Calculated properties

* Y5As3 (P63/mcm), Hf substituting for Y (15-fold site), 1 in 20: r²SCAN+D3(BJ)+SOC DOS near E_F (about ±0.4 eV) 0.639 states/eV per atom
* AlB5N6 (C2), germanium-for-boron substitution (site 2 of 3), 1 out of 20: DFT-PBEsol (remark: doubtful: the cell isn't fully relaxed) calculated widest band gap in the vicinity of the Fermi level 3.051 eV, calculated energy gap between occupied and unoccupied states 0.000 eV
* chalcopyrite InCuSe2, antimony-for-indium substitution, 10% Sb substitution: DFT-HSE06 (remark: doubtful: the step to a band edge, which was taken from another method's bands, may not hold here) calculated widest band gap in the vicinity of the Fermi level 1.108 eV, calculated energy gap between occupied and unoccupied states 1.108 eV [measured: undoped InCuSe2 (chalcopyrite, I-42d): band gap 1.04 eV (single crystal, 300 K, spectroscopic ellipsometry)]
* 4H-AgI (P6_3mc), sheet, 1 monolayer: optPBE-vdW electron affinity (EA) 3.85 eV
* Rh2W (I4_1/amd): DFT-PBEsol elastic tensor component C33 482.9 GPa, elastic tensor component C44 208.6 GPa, polycrystalline Poisson's ratio ν (Hill average) 0.271, speed of sound (longitudinal, polycrystalline) 5.957 km s⁻¹, transverse sound velocity v_t of the polycrystalline aggregate 3.340 km s⁻¹, elastic Debye temperature θ_D 457.9 K
* Hf2AsP (P6_3/mmc), neutral arsenic monovacancy, 32-atom cell, chemical potentials of the pure elements: SOGGA11 formation enthalpy 3.88 eV
* Ti6Hf2C5 (Cm), neutral hafnium monovacancy (3-fold site), 26-atom cell, chemical potentials of the pure elements: SG4 (remark: doubtful: it includes the strain energy of another functional's geometry) formation enthalpy 4.85 eV
* Zn2CdS2Se (P6_3mc), (10-10) face, 6.8 Å thick: vdW-DF3-opt2 electron affinity (EA) 4.33 eV
* Pd5Zr3 (P4/mmm), gold-for-palladium substitution (site 2 of 3), 1 out of 20: r²SCAN+SOC DOS near E_F (about ±0.4 eV) 0.553 states/eV per atom
* cubic perovskite CaRbH3: HSEsol average volume per atom 18.0 Å^3/atom [measured: volume 18.80 Å³/atom (diffraction)]
* macedonite (TiPbO3), scandium-for-lead substitution, 1 out of 8: DFT-HSE06 substitution energy -3.89 eV
* Ti2AlC MAX phase (P63/mmc), Mg substituting for Ti, 1 in 16: r²SCAN+SOC (remark: doubtful: it includes the strain energy of another functional's geometry) substitution energy 2.52 eV